DFT results

CsFeF₆ (R-3m) was studied in WC (remark: doubtful), where its CBM effective mass equals 5.80 m0.
CaCuAl (P-62m) was studied in PBEsol, where its electronic density of states near the Fermi level (within about 0.2 eV) equals 0.540 states/eV per atom, its VRH shear modulus G equals 34.92 GPa, its E_VRH equals 88.21 GPa, its elastic constant C11 equals 101.2 GPa, its elastic constant C12 equals 37.16 GPa and its elastic constant C13 equals 45.60 GPa.
Within LDA, Rb2MnCl4 (I4/mmm) is found to have an atomic volume of 26.5 A^3/atom. Experimentally, it has a volume of 29.40 Å³/atom (diffraction).
Within GFN1-xTB (tight binding), In₅Al₂P₄As₃ (R3m) is found to have an atomic volume of 25.0 A^3/atom.
Within r²SCAN, RbK2LaBr6 (R3) (+0.5% biaxial strain in the (0001) plane) (remark: without LO-TO splitting) is found to have an ω_max(Γ) of 158 1/cm.
SrCaSnO₄ (Pmc2₁) was studied in vdW-DF3-opt1, where its E_mix (ref. Ca₂SnO₄ and Sr₂SnO₄, both Pbam) equals 8.770 meV/atom.
magnesium boron nitride (P4/mmm) (under an applied pressure of 5 GPa) was studied in LDA, where its bulk modulus B_0 equals 149 GPa.
Within MS-PBEl, W2NbIr (P42/mmc) is found to have an electronic density of states near the Fermi level (within about 0.2 eV) of 1.113 states/eV per atom.
RbAgO₂ (Cmcm) was studied in r²SCAN, where its ε_∞ (isotropic average) equals 3.788 and its n_avg (long-wavelength limit, mean over directions) equals 1.946.
Hg5SeTe4 (I-4) was studied in PBE0-1/3, where its computed minimum direct energy gap equals 0.804 eV.
Within LDA+SOC, Sn₃BiSbSe₆ (P312) is found to have an electronic density of states near the Fermi level (within about 0.4 eV) of 0.176 states/eV per atom.
Within HSE06, FeIr₃ (R-3m) is found to have an electronic density of states near the Fermi level (within about 0.4 eV) of 0.636 states/eV per atom, an electron spin polarization in an energy window around E_F of 4.26 % and a largest local magnetic moment (spin contribution) of 3.641 Bohr magnetons.
Within SCAN, SrAgGa (Imm2) (remark: doubtful: it includes the strain energy of another functional's geometry) is found to have a ΔE_f of -0.46 eV atom⁻¹.
Within PET-OMAD-S+D3(BJ) (machine-learned potential), NaLi2BN2 (I4/mmm) (remark: doubtful: the cell is unstable against strain in DFT) is found to have an elastic constant C11 of 105.4 GPa, an elastic constant C12 of 37.25 GPa, an elastic constant C13 of 56.35 GPa, an elastic constant C33 of 109.7 GPa and an elastic constant C44 of -22.13 GPa.
Within PBEsol, In₄Al₂PBi₅ (P3m1) is found to have a lowest zone-centre optic mode frequency (negative when imaginary) of 15.35 1/cm.
CaScCo₂Pb₂ (P-3m1) was studied in PBEsol, where its computed energy gap equals 0.00 eV.
Sc4HfTiIr6 (C2/m) (+1% biaxial strain in the (100) plane) was studied in HSE06, where its atomic volume equals 16.6 A^3/atom.
Within mTASK, Hf3V3C5N (P4/mmm) (remark: doubtful) is found to have a magnetic moment per atom of 0.24 μB per atom.
Sc₂N (P-3m1) (lattice parameters set to Sc₂O values) was studied in r²SCAN, where its lowest zone-centre optic mode frequency (negative when imaginary) equals 215.9 1/cm.
Within PBEsol, AuIn5 (P4/mmm) is found to have a cell length a of 3.257 Å, a lattice parameter c of 13.42 Å, a density of 8.995 g cm⁻³ and a nearest-neighbor distance averaged over all atoms of 3.107 Å.
Cs₃K₂LiSb₂ (R-3m) was studied in PBE0, where its computed minimum direct energy gap equals 2.361 eV.
Within PBEsol, Mg₂ZnO₃ (I4/mmm) (under uniaxial strain of -1.6% in the [001] direction) is found to have an atomic volume of 9.4 A^3/atom.
Within PBEsol, Cs₂PoBr₂Cl₄ (I4/mmm) is found to have a static k value of 8.2.
titanium nitride (+0.5% equibiaxial strain in (001)) was studied in PBEsol, where its computed energy gap equals 0.00 eV. Experiment gives unstrained TiN (rock-salt (B1), Fm-3m) a band gap of 0 eV (a metal, no gap).